Calculated properties

Within DFT (PBEsol), L12 Fe3Pt in Pm-3m (+2% biaxial strain in the (001) plane, other dimensions held) is found to have a density of states within about 0.2 eV of the Fermi energy of 1.097 states/eV per atom, a mean Fermi speed of 2.830 10⁵ m/s, a spin polarization near the Fermi level of -70.10 % and a largest local magnetic moment (spin contribution) of 2.734 μ_B. In experiments on unstrained Fe3Pt (Pm-3m), the ordered moment is 2.7 μB (for Fe). Within AM05, lanthanum vanadite (LaVO₃) in Pm3̄m, no. 221 (remark: doubtful) is found to have a spin polarization near the Fermi level of 21.35 % and a largest local magnetic moment (spin contribution) of 0.455 μ_B. Experimentally, LaVO3 (distorted perovskite) has an ordered moment of 1.3 μB (for V, 4.2 K, neutron diffraction). Within DFT (r2SCAN), titanium (Ti) in Im3̄m, no. 229 (remark: doubtful: the cell is unstable against strain in DFT) is found to have a second-order elastic constant C11 of 87.65 GPa, a second-order elastic constant C12 of 123.2 GPa and a second-order elastic constant C44 of 43.20 GPa. Within DFT (r2SCAN), YPt2InSb in P4/nmm is found to have an average volume per atom of 22.4 Å3/atom. Within PET-OMat-S (machine-learned potential), InAlN2 in P3m1 (at 4.5 GPa) is found to have an average volume per atom of 12.9 Å3/atom. tungsten disilicide (WSi₂) in P6/mmm, no. 191 was studied in DFT (PBEsol), where its density of states within about 0.2 eV of the Fermi energy equals 0.424 states/eV per atom, its mean Fermi speed equals 7.785 10⁵ m/s and its ΔE relative to P6222 equals 617.5 meV/atom. ordered Mg₀.₅Zn₀.₅O in R3̄m, no. 166 (-1.5% biaxial strain parallel to (0001), zero out-of-plane strain) was studied in MACE-MPA-0 (machine-learned potential), where its strain-induced change in total energy equals 5.578 meV/atom and its avg. in-plane stress (+ = tension) equals -6.224 GPa. CuAu-ordered Al₀.₅Ga₀.₅As in P4̄m2, no. 115 ((110) biaxial strain, ε = -1.5%) was studied in DFT (PBEsol), where its average volume per atom equals 22.4 Å3/atom. AlP in P63mc (on the lattice of AlAs) was studied in DFT (PBEsol) (remark: without LO-TO splitting), where its highest optical phonon frequency at Γ equals 378 cm⁻¹. rutile germanium dioxide ((001) biaxial strain, ε = -0.5%) was studied in rigid-ion Morse (force field), where its strain-induced change in total energy equals 0.748 meV/atom and its avg. in-plane stress (+ = tension) equals -2.579 GPa. wurtzite magnesium telluride in P6₃mc, no. 186 (+2% biaxial strain parallel to (112̄0), zero out-of-plane strain) was studied in DFT (PBE), where its strain-induced change in total energy equals 6.301 meV/atom and its avg. in-plane stress (+ = tension) equals 1.427 GPa. zinc-blende gallium arsenide in F4̄3m, no. 216 ((110) biaxial strain, ε = -1.5%) was studied in GFN1-xTB (tight binding), where its average volume per atom equals 23.6 Å3/atom. In experiments on unstrained GaAs (F-43m), the volume is 22.59 Å³/atom (diffraction). Al₃P₂As in Imm2, no. 44 was studied in PBEsol+D3 (remark: without LO-TO splitting), where its highest optical phonon frequency at Γ equals 447 cm⁻¹. Within DFT (LDA), Pb₂SnS₂Se in Imm2, no. 44 is found to have a minimum optical phonon frequency ω_min at the Γ point (imaginary modes negative) of -66.72 cm⁻¹. Within PBE+D3(BJ), Pd3Bi2AlCl2 in I-4m2 (at 0.5 GPa) is found to have a relative volume variation of -1.162 %. CaBrCl in P2/m was studied in DFT (PBEsol), where its ε∞ (isotropic average) equals 3.065 and its direction-averaged n(0) equals 1.751. Within DFT (r2SCAN), YMn₃Nb₃Ge₆ in P6mm, no. 183 ((0001) biaxial strain, ε = -1.6%) is found to have a density of states within about 0.4 eV of the Fermi energy of 0.449 states/eV per atom, a spin polarization near the Fermi level of 4.95 % and a largest local magnetic moment (spin contribution) of 2.472 μ_B. PdFe5 in P-6m2 was studied in DFT (r2SCAN) (remark: doubtful: it includes the strain energy of another functional's geometry), where its formation energy from the elements equals 0.25 eV/atom. LaFe₉Ge₄ in I4/mcm, no. 140 was studied in DFT (PBE), where its a-axis length equals 8.117 Å and its unit-cell parameter c equals 11.86 Å. Within DFT (PBEsol), a free-standing 2D crystal of molybdenum dibromide dioxide (MoO₂Br₂) is found to have an electron affinity (EA) of 5.60 eV. GeBi₃SbS₇ in P3m1, no. 156 was studied in rev-vdW-DF2, where its density ρ equals 5.854 g cm⁻³, its average nearest-neighbour interatomic distance equals 2.749 Å, its a-axis length equals 3.976 Å, its unit-cell parameter c equals 21.66 Å and its average distance from the S site to the atoms in its nearest-neighbour shell equals 2.824 Å. Within SevenNet-l3i5 (machine-learned potential), ordered Ba₀.₇₅Ca₀.₂₅Si₂ in Cmmm, no. 65 is found to have a minimum optical phonon frequency ω_min at the Γ point (imaginary modes negative) of -77.36 cm⁻¹. nickel dioxide (NiO₂) in P6₃/mmc, no. 194 was studied in vdW-DF2, where its theoretical Eg^dir equals 0.917 eV. GaAl₂PAs₂ in P3m1, no. 156 was studied in PBEsol+D3, where its theoretical Eg^dir equals 1.349 eV. Within PET-OMat-S (machine-learned potential), Mn2Co3Pt3 in Pmm2 is found to have an incompressibility of 88 GPa. SbFeO₂F₂ in C2/c, no. 15 (+2% biaxial strain parallel to (100), zero out-of-plane strain) was studied in DFT (r2SCAN), where its average nearest-neighbour interatomic distance equals 1.973 Å, its shortest F nearest-neighbour distance equals 1.992 Å and its maximum distance from F to its first-shell neighbors equals 2.005 Å. Mn2OS in P-4m2 was studied in DFT (PBEsol), where its average volume per atom equals 14.6 Å3/atom. WZ indium phosphide was studied in r²SCAN+D3(BJ), where its average volume per atom equals 25.4 Å3/atom. In the lab, InP (F-43m) shows a volume of 25.27 Å³/atom (diffraction). Within DFT (r2SCAN), K₂GeBr₆ in P4/mnc, no. 128 is found to have a density ρ of 3.726 g cm⁻³, an average nearest-neighbour interatomic distance of 2.706 Å, an a-axis length of 7.200 Å, a unit-cell parameter c of 10.84 Å and a ⟨d⟩ from the Ge site to its 6 NNs of 2.496 Å. Within WC, BiPd in P2₁/c, no. 14 (remark: doubtful: it includes the strain energy of another functional's geometry) is found to have a ΔE relative to Cmc21 of -5.05 meV/atom. Within DFT (PBEsol), AlGaV₂Se₈ in C2, no. 5 ((001) biaxial strain, ε = +0.75%) is found to have an average volume per atom of 25.4 Å3/atom. Within DFT (r2SCAN), SnWO₅ in Pm, no. 6 ((010) biaxial strain, ε = +1.5%) (remark: doubtful) is found to have an electron band mass of 0.86 m₀.